How well do first-principles methods describe C16H24B2P2 (P-1)?

Volume. Calculations give 9.27 Å³/atom with r2SCAN+rVV10, 9.298 Å³/atom with rVV10, 9.02 Å³/atom with CHGNet 0.3.0+D3(BJ) (machine-learned potential) and 9.269 Å³/atom with r2SCAN+D3(BJ). Measurements give 9.55 Å³/atom (99 K, diffraction).